| Compound | Space group | Case | Theory | Remark | Result | experiment |
|---|---|---|---|---|---|---|
| CsCu2I3 | Cmcm | - | DFT-PBEsol | - | volume per atom 33 Å3/atom | volume 35.30 Å³/atom (diffraction) |
| CrB | Cmcm | - | LAK | - | a 2.962 Å; lattice constant b 7.899 Å; lattice parameter c 2.946 Å | a = 2.978, b = 7.87, c = 2.935 Å (on the paper's own axes) |
| spinel Co3O4 | - | - | DFT (r2SCAN) | - | theoretical band gap 1.3 eV | - |
| alpha-MoO3 | Pnma | on the r2SCAN+rVV10 structure | r2SCAN0 | - | theoretical band gap 4.3 eV | band gap 3.2 eV (orthorhombic alpha-MoO3) |
| Nb2C | Pnma | - | HSEsol | - | formation energy -0.7 eV atom⁻¹ | Nb2C (phase not stated): formation enthalpy -45.4 kcal/mol (298 K) |
| α-MnSO4 | - | - | PBE0 | - | theoretical direct gap E_g^dir 6.94 eV | - |
| chalcopyrite AgAlSe2 | I-42d | - | vdW-DF3-opt2 | - | volume per atom 25 Å3/atom | volume 23.83 Å³/atom (diffraction) |
| cubic Laves phase LuAl2 | - | - | DFT-PBE | - | formation energy -0.5 eV atom⁻¹ | - |
| corundum-type Mg4Ta2O9 | P-3c1 | - | DFT (r2SCAN) | - | static k value 12 | static permittivity 14 (ceramic, sintered at 1200 C) |
| 1T-CrTe2 | P-3m1 | - | PBE+U | - | a 4.052 Å; lattice parameter c 5.743 Å | a = 3.782, c = 6.02 Å (single crystal, 120 K, single-crystal X-ray diffraction) |
| CsSbS2 | P21/c | on the r2SCAN+rVV10 structure | B3LYP | - | theoretical band gap 3.0 eV | - |
| wulfenite (PbMoO4) | I41/a | - | DFT (r2SCAN) | - | a 5.457 Å; lattice parameter c 12.076 Å | a = 5.435, c = 12.11 Å (wulfenite) |
| Pd2Ga | Pnma | - | MS2 | - | formation energy -0.7 eV atom⁻¹ | formation enthalpy -193.2 kJ/mol (powder, direct synthesis calorimetry) |
| FeB-type HfSi | - | - | revPBE+D3 | - | a 6.794 Å; lattice constant b 3.732 Å; lattice parameter c 5.185 Å | a = 6.889, b = 3.772, c = 5.223 Å (diffraction, on the paper's own axes) |
| rock-salt SnTe | Fm-3m | - | HSEsol | - | a 6.285 Å | a = 6.309 Å (X-ray powder diffraction) |
| spherocobaltite (CoCO3) | - | - | LAK | - | formation energy -1.5 eV atom⁻¹ | formation enthalpy -1.478 eV/atom (298 K) |
| zinc-blende AlAs | - | - | PBE+D3 | - | high-frequency dielectric constant 9.30 | electronic permittivity 8.16 |
| cubic BAs | F-43m | - | vdW-DF2 | - | polycrystalline shear modulus G 114 GPa; Young's modulus of a randomly oriented polycrystal 254 GPa; Poisson's ratio of a randomly oriented polycrystal 0.117; second-order elastic constant C11 239 GPa; second-order elastic constant C12 46.6 GPa; second-order elastic constant C13 46.6 GPa | shear modulus 128 GPa (cubic), Young's modulus 388 GPa (cubic, single crystal), Poisson's ratio 0.22 (cubic), C11 285 GPa (cubic, single crystal, 298 K), C12 79.5 GPa (cubic, single crystal, 298 K) |
| MnSiO3 clinopyroxene | - | - | r2SCANh | - | theoretical band gap 3.8 eV | - |
| γ-CuI | F-43m | - | PBE0 | - | polycrystalline shear modulus G 14.6 GPa; Young's modulus of a randomly oriented polycrystal 38.7 GPa; Poisson's ratio of a randomly oriented polycrystal 0.327; second-order elastic constant C11 48.6 GPa; second-order elastic constant C12 31.6 GPa; second-order elastic constant C13 31.6 GPa | C11 45.1 GPa (sphalerite), C12 30.7 GPa (sphalerite) |
| L12 FeNi3 | - | - | revPBE+D3 | - | a 3.494 Å | a = 3.54 Å (L1_2) |
| zinc-blende BeSe | - | - | r2SCANh | - | formation energy -1.0 eV atom⁻¹ | - |
| C40 NbSi2 | - | - | r2SCAN-L | - | formation energy -0.4 eV atom⁻¹ | formation enthalpy -32.1 kcal/mol (298 K) |
| diamond cubic Si | Fd-3m | - | revPBE+D3 | D3 may have made this false | a 5.394 Å | a = 5.43 Å (298 K) |
| Mn2ZnAs2 | P-3m1 | on the r2SCAN structure | r2SCANh | - | theoretical band gap 1.1 eV | - |
| rock-salt RbI | - | on the r2SCAN+rVV10 structure | r2SCANh | - | theoretical direct gap E_g^dir 5.09 eV | band gap 6.1 eV (rocksalt) |
| Ba2ZnSi2O7 | C2/c | - | hybrid DFT (HSE06) | - | theoretical direct gap E_g^dir 6.05 eV | - |
| Fe3Al | Fm-3m | - | DFT-PBEsol | - | formation energy -0.2 eV atom⁻¹ | formation enthalpy -78 kJ/mol, or -0.202 eV/atom (assessed experimental data) |
| spinel Ni3S4 | - | - | vdW-DF2 | - | volume per atom 17 Å3/atom | volume 15.10 Å³/atom (diffraction) |
| double perovskite Ba2ZnWO6 | - | - | MS2 | - | formation energy -2.5 eV atom⁻¹ | - |
| β-brass (CuZn) | Pm-3m | - | optB88-vdW | - | v_L 4.30 km/s; v_T 1.84 km/s; Debye temperature 229 K | Debye temperature 288 K (from elastic constants, low-temperature elastic constants) |
| SrCu2O2 | I41/amd | - | DFT-PBEsol | - | a 5.422 Å; lattice parameter c 9.751 Å | a = 5.48, c = 9.82 Å |